DFT results

Formula & Symmetry & expt. & Functional & Remark & Result \\
\hline
Na6TiO4(O2)2 & P21/m & - & r²SCAN & the magnetic order is undecided & largest local moment 0.31 μ_B; saturation magnetic polarisation J$_s$ 0.11 T; min(E$_{non}$-FM) − E$_{FM}$ 0.0 meV per magnetic atom \\
LiY7Ni7TiF40 & P1 & - & HSE & the magnetic order is undecided & largest local moment 1.76 μ_B; saturation magnetic polarisation J$_s$ 0.03 T; min(E$_{non}$-FM) − E$_{FM}$ -6 meV per magnetic atom \\
intermetallic Ba$_6$PdBi$_2$ & P-62m, no. 189 & - & r2SCAN+rVV10 & the magnetic order is undecided & largest local moment 0.06 μ_B; saturation magnetic polarisation J$_s$ 0.03 T; magnitude of the spin polarisation P at the Fermi energy 5 %; min(E$_{non}$-FM) − E$_{FM}$ 2 meV per magnetic atom \\
ScZr$_3$N$_3$ (scandium zirconium nitride) & Pm-3m, no. 221 & - & r²SCAN & the magnetic order is undecided & largest local moment 0.07 μ_B; saturation magnetic polarisation J$_s$ 0.08 T; magnitude of the spin polarisation P at the Fermi energy 27 %; min(E$_{non}$-FM) − E$_{FM}$ 1 meV per magnetic atom \\
Ca$_5$Ge$_3$H & I4/mcm, no. 140 & - & r²SCAN & - & largest local moment 0.10 μ_B; saturation magnetic polarisation J$_s$ 0.05 T; magnitude of the spin polarisation P at the Fermi energy 42 %; min(E$_{non}$-FM) − E$_{FM}$ 7 meV per magnetic atom \\
Fe$_2$MnGe (iron manganese germanide) & P4/mmm, no. 123 & Fe2MnGe (hexagonal DO19, P63/mmc): saturation moment per atom 1.212 μB (5 K, vibrating sample magnetometry) & r²SCAN & - & largest local moment 2.84 μ_B; saturation magnetic polarisation J$_s$ 1.76 T; magnitude of the spin polarisation P at the Fermi energy 24 %; min(E$_{non}$-FM) − E$_{FM}$ 44.5 meV per magnetic atom \\
Ni$_6$V$_2$O$_9$ (nickel vanadium oxide) & P-31c, no. 163 & - & HSE & - & largest local moment 1.68 μ_B; saturation magnetic polarisation J$_s$ 0.00 T; min(E$_{non}$-FM) − E$_{FM}$ -40 meV per magnetic atom \\
FeAl$_8$(AsO$_4$)$_9$ & C2, no. 5 & - & r2SCAN+U & the magnetic order is undecided & largest local moment 3.83 μ_B; saturation magnetic polarisation J$_s$ 0.08 T; min(E$_{non}$-FM) − E$_{FM}$ 0.0 meV per magnetic atom \\
Sr$_2$Ti$_6$O$_{13}$ (strontium titanium oxide) & C2/m, no. 12 & - & r2SCAN+U+rVV10 & - & largest local moment 0.45 μ_B; saturation magnetic polarisation J$_s$ 0.00 T; min(E$_{non}$-FM) − E$_{FM}$ -63 meV per magnetic atom \\
LiGdCu$_8$Mg$_2$Si$_4$Te$_4$Se$_{12}$ & Pm, no. 6 & - & r²SCAN & the magnetic order is undecided & largest local moment 6.99 μ_B; saturation magnetic polarisation J$_s$ 0.11 T \\
CoMn4N4 & I4/mmm & - & r²SCAN & the magnetic order is undecided & largest local moment 3.39 μ_B; saturation magnetic polarisation J$_s$ 0.14 T; magnitude of the spin polarisation P at the Fermi energy 33 %; min(E$_{non}$-FM) − E$_{FM}$ -20 meV per magnetic atom \\
FeTiN$_2$ (iron titanium nitride) & I4$_1$/amd, no. 141 & - & r²SCAN & - & largest local moment 3.42 μ_B; saturation magnetic polarisation J$_s$ 0.00 T; magnitude of the spin polarisation P at the Fermi energy 0.00 %; min(E$_{non}$-FM) − E$_{FM}$ -23 meV per magnetic atom \\
AgCo$_7$Au$_8$O$_{16}$ (silver cobalt gold oxide) & P-3m1, no. 164 & - & r2SCAN+U & - & largest local moment 0.60 μ_B; saturation magnetic polarisation J$_s$ 0.00 T; magnitude of the spin polarisation P at the Fermi energy 0.00 %; min(E$_{non}$-FM) − E$_{FM}$ -68 meV per magnetic atom \\
intermetallic BaCaU$_2$Pt$_4$ & P2/c, no. 13 & - & r²SCAN & - & largest local moment 2.20 μ_B; saturation magnetic polarisation J$_s$ 0.00 T; magnitude of the spin polarisation P at the Fermi energy 0.00 %; min(E$_{non}$-FM) − E$_{FM}$ -20 meV per magnetic atom \\
Mg$_3$Mn$_2$O$_6$ (magnesium manganese oxide) & C2/m, no. 12 & - & r2SCAN+U & - & largest local moment 3.29 μ_B; saturation magnetic polarisation J$_s$ 0.00 T; min(E$_{non}$-FM) − E$_{FM}$ -26 meV per magnetic atom \\
Sc$_{18}$Co$_8$Ga$_4$GeSi & P4/mmm, no. 123 & - & r²SCAN & the magnetic order is undecided & largest local moment 1.42 μ_B; saturation magnetic polarisation J$_s$ 0.00 T; magnitude of the spin polarisation P at the Fermi energy 0.00 %; min(E$_{non}$-FM) − E$_{FM}$ -2 meV per magnetic atom \\